First-principles data

We ran HSE06 on CsBSe3 [Cc] and found that its computed electronic band gap is 2.63 eV. When Li2HfCl4F2 [I4/mmm] is calculated with HSE06, the computed electronic band gap is 4.30 eV. When K3Na3TcAs3O [P63mc] is calculated with r²SCAN, the computed electronic band gap is 0.19 eV. We ran HSE06 on K4WO4Te [Cm] and found that its computed electronic band gap is 2.98 eV. Experimentally, HgS (F-43m) has an optical gap of 0.54 eV (film, absorption edge from transmission and reflection). When zinc-blende HgS is calculated with PBE, the computed electronic band gap is 0.00 eV. When NiOsS4 [P2_1/c] is calculated with r²SCAN, the computed electronic band gap is 0.20 eV. We ran r²SCAN on Cs2RbSrBr5 [P2_1] and found that its computed electronic band gap is 4.77 eV. When AcSbTe [Pnma] is calculated with r²SCAN, the computed electronic band gap is 0.63 eV. Measurements on CrB2 (P6/mmm) find a band gap of 0 eV (a metal, no gap). We ran r²SCAN on CrB2 [R-3m] and found that its computed electronic band gap is 0.00 eV. When La2TiO4S [P4/nmm] is calculated with r2SCANh, the computed electronic band gap is 2.30 eV. We ran HSE06 on PdGeSe [Pca2_1] and found that its computed electronic band gap is 0.00 eV. We ran PBE on Mo5Si2P [I4/mcm] and found that its computed electronic band gap is 0.00 eV. When Na7Fe3O10 [C2] is calculated with r2SCAN+U, the computed electronic band gap is 0.99 eV. We ran HSE06 on AgBAs2S5 [P2] and found that its computed electronic band gap is 2.00 eV. Measurements on TlInS2 (layered, C2/c) find a band gap of 2.28 eV (fundamental absorption edge). We ran HSE06 with spin-orbit coupling on TlInS2 [Cm] and found that its computed electronic band gap is 2.48 eV. We ran PBE on ZrW4C5 [P6_3/mmc] and found that its computed electronic band gap is 0.00 eV. When Cd3O2Cl2 [P2_1/c] is calculated with HSE06, the computed electronic band gap is 2.68 eV. In experiments on SrMnO3 (4H hexagonal perovskite, P63/mmc), the band gap is 2.5 eV (film, UV-Vis transmission). When SrMnO3 [C2221] is calculated with r²SCAN, the computed electronic band gap is 2.46 eV. When (H3O)2LiAl3F12 [R-3m] is calculated with DD-r2SCANH, the computed electronic band gap is 14.16 eV. We ran GW (G₀W₀@r2SCAN) on Na2S [Pmm2] (start: r²SCAN) and found that its computed electronic band gap is 3.23 eV. Measurements on AgBiSe2 (P-3m1) find a band gap of 0.6 eV (at an unstated temperature). When AgBiSe2 [P6_3mc] is calculated with HSE06, the computed electronic band gap is 1.05 eV. When LiAsF6 [R-3] is calculated with HSE06, the computed electronic band gap is 8.41 eV. When K2RuNbO6 [Imma] is calculated with PBEsol, the computed electronic band gap is 0.26 eV. We ran HSE06 on LiZnIn2P3 [I-4m2] and found that its computed electronic band gap is 1.57 eV.